{"compound": "MnIr6Ni5", "space_group": "P4/mmm", "method": "PBE", "density of states within about 0.4 eV of the Fermi level [states/eV per atom]": 1.392, "spin polarisation near the Fermi level [%]": 0.70, "largest spin moment on one atom [μB]": 1.188}
{"compound": "monoclinic WV₃SeTe₇", "space_group": "Pm", "system": "+1% (001) biaxial strain, out-of-plane dimension fixed", "method": "r2SCAN", "density of states within about 0.4 eV of the Fermi level [states/eV per atom]": 0.640}
{"compound": "hexagonal NbReMo₂S₈", "space_group": "P6̄m2", "method": "GFN1-xTB (tight binding)", "remark": "doubtful: it relaxed to a cell whose proportions differ from the given one's by over 8%", "density of states within about 0.4 eV of the Fermi level [states/eV per atom]": 0.410}
{"compound": "hexagonal ordered Ta₀.₅Nb₀.₅C", "space_group": "P6̄", "method": "r2SCAN", "density of states within about 0.4 eV of the Fermi level [states/eV per atom]": 0.469}
{"compound": "trigonal ZrMoN₂", "space_group": "P3̄m1", "system": "ordered, space group P3̄m1, 8% unlike pairs", "method": "MS2", "density of states within about 0.4 eV of the Fermi level [states/eV per atom]": 0.433}
{"compound": "rhombohedral WCoAl₁₀", "space_group": "R3̄", "method": "PBEsol", "remark": "doubtful", "density of states within about 0.4 eV of the Fermi level [states/eV per atom]": 0.472}
{"compound": "orthorhombic ordered ReS₁.₅Te₀.₅", "space_group": "Imm2", "method": "LDA", "density of states within about 0.4 eV of the Fermi level [states/eV per atom]": 0.480}
{"compound": "PdNi6In5", "space_group": "Imm2", "system": "-1% biaxial strain in the (001) plane", "method": "PW91", "density of states within about 0.4 eV of the Fermi level [states/eV per atom]": 0.578}
{"compound": "BiPd", "space_group": "Cmc21", "method": "RPBE", "density of states within about 0.4 eV of the Fermi level [states/eV per atom]": 0.470}
{"compound": "Sr4Fe4O11", "space_group": "Cmmm", "system": "-3% uniaxial strain along [001]", "method": "r2SCAN", "density of states within about 0.4 eV of the Fermi level [states/eV per atom]": 0.193, "spin polarisation near the Fermi level [%]": -39.73, "largest spin moment on one atom [μB]": 3.821, "energy relative to the unstrained cell [meV/atom]": 9.492, "uniaxial stress, positive in tension [GPa]": -8.285, "observed": "unstrained Sr4Fe4O11 (Cmmm): ordered moment = 3.55 μB (for Fe, the largest, as the other Fe site stays paramagnetic)"}
{"compound": "monoclinic Ta₂Nb₅C₇", "space_group": "C2/m", "system": "ordered, space group C2/m, 38% unlike pairs", "method": "PW91", "density of states within about 0.4 eV of the Fermi level [states/eV per atom]": 0.350}
{"compound": "orthorhombic Pt₁₀GaAlP₂", "space_group": "Pmmm", "system": "uniaxial strain ε = +1.5% along [100]", "method": "WC", "density of states within about 0.4 eV of the Fermi level [states/eV per atom]": 0.203}
{"compound": "monoclinic Ta₅NbN₆", "space_group": "Cm", "method": "r2SCAN", "remark": "doubtful", "density of states within about 0.4 eV of the Fermi level [states/eV per atom]": 0.104}
{"compound": "tetragonal HfZr₃Au₆In₆", "space_group": "I4̄2m", "method": "PBE", "density of states within about 0.4 eV of the Fermi level [states/eV per atom]": 0.648}
{"compound": "Nb2W2S5TeSe2", "space_group": "Pm", "system": "+1.12% shear strain between [010] and [100]", "method": "GFN1-xTB (tight binding)", "remark": "doubtful: it relaxed to a cell whose proportions differ from the given one's by over 8%", "density of states within about 0.4 eV of the Fermi level [states/eV per atom]": 0.454, "energy relative to the unstrained cell [meV/atom]": 0.317, "shear stress [GPa]": 0.533}
{"compound": "monoclinic Si₆C₅Ge", "space_group": "Cm", "method": "LDA", "density of states within about 0.4 eV of the Fermi level [states/eV per atom]": 0.082}
{"compound": "orthorhombic VW₂NbS₈", "space_group": "Pmm2", "system": "-0.75% (010) biaxial strain", "method": "PBE+D3(BJ)", "remark": "doubtful", "density of states within about 0.4 eV of the Fermi level [states/eV per atom]": 0.439, "spin polarisation near the Fermi level [%]": -3.56, "largest spin moment on one atom [μB]": 0.186}
{"compound": "ferberite (FeWO₄)", "space_group": "P2/c", "system": "uniaxial strain ε = -1% along [001]", "method": "PBEsol", "density of states within about 0.4 eV of the Fermi level [states/eV per atom]": 0.460, "spin polarisation near the Fermi level [%]": -99.54, "largest spin moment on one atom [μB]": 3.538, "energy relative to the unstrained cell [meV/atom]": 0.771, "uniaxial stress, positive in tension [GPa]": -2.174, "observed": "FeWO4 (P2/c): ordered moment = 4.75 μB (for Fe, at 30 K, by neutron diffraction, on a powder)"}
{"compound": "orthorhombic ordered W₀.₆Mo₀.₄Si₂", "space_group": "Fmmm", "system": "uniaxial strain ε = +4.5% along [100]", "method": "r2SCAN", "density of states within about 0.4 eV of the Fermi level [states/eV per atom]": 0.098}
{"compound": "monoclinic TiNbCN", "space_group": "Cm", "system": "-0.75% (001) biaxial strain", "method": "PBE", "density of states within about 0.4 eV of the Fermi level [states/eV per atom]": 0.339}
{"compound": "LiYZn6P5", "space_group": "I4mm", "system": "at 0.5 GPa", "method": "PBE+D3(BJ)", "density of states within about 0.4 eV of the Fermi level [states/eV per atom]": 0.238}
{"compound": "orthorhombic RuCo₃Si₈", "space_group": "Cmmm", "system": "at 2.5 GPa", "method": "PBE", "density of states within about 0.4 eV of the Fermi level [states/eV per atom]": 0.409}
{"compound": "TaWC2", "space_group": "C2/m", "method": "r2SCAN", "density of states within about 0.4 eV of the Fermi level [states/eV per atom]": 0.367}
{"compound": "MoSi7C8", "space_group": "R3m", "method": "PBE", "density of states within about 0.4 eV of the Fermi level [states/eV per atom]": 0.144}
{"compound": "Zr3Al3C5", "space_group": "P63/mmc", "system": "-1% biaxial strain in the (0001) plane", "method": "PBEsol", "density of states within about 0.4 eV of the Fermi level [states/eV per atom]": 0.093, "energy relative to the unstrained cell [meV/atom]": 3.781, "mean in-plane stress, positive in tension [GPa]": -5.130}
{"compound": "YNi4B", "space_group": "P6/mmm", "method": "LDA", "density of states within about 0.4 eV of the Fermi level [states/eV per atom]": 0.543}
{"compound": "Fe", "space_group": "I4/mmm", "system": "-1% biaxial strain in the (001) plane", "method": "PBE", "density of states within about 0.4 eV of the Fermi level [states/eV per atom]": 1.220, "largest spin moment on one atom [μB]": 1.590, "energy relative to the unstrained cell [meV/atom]": 3.350, "mean in-plane stress, positive in tension [GPa]": -5.035, "observed": "unstrained Fe (γ, Fm-3m): ordered moment = 0.7 μB (for Fe, neutron diffraction)"}
{"compound": "Co3N4", "space_group": "Fd-3m", "system": "on the lattice of Co3O4", "method": "LDA", "remark": "doubtful", "density of states within about 0.4 eV of the Fermi level [states/eV per atom]": 0.826}
{"compound": "monoclinic Nb₃WO₈", "space_group": "P2/m", "method": "PBEsol", "density of states within about 0.4 eV of the Fermi level [states/eV per atom]": 0.437}
{"compound": "cubic NiSe₂", "space_group": "Pa3̄", "system": "+1.5% (111) biaxial strain", "method": "LDA", "density of states within about 0.4 eV of the Fermi level [states/eV per atom]": 0.615}
{"compound": "orthorhombic MnFePtCo", "space_group": "Pmmm", "system": "-0.5% (100) biaxial strain", "method": "PBEsol", "density of states within about 0.4 eV of the Fermi level [states/eV per atom]": 1.165, "largest spin moment on one atom [μB]": 2.673}
{"compound": "tetragonal ZnMnAs", "space_group": "P4/nmm", "method": "BLYP", "density of states within about 0.4 eV of the Fermi level [states/eV per atom]": 0.705, "largest spin moment on one atom [μB]": 2.862}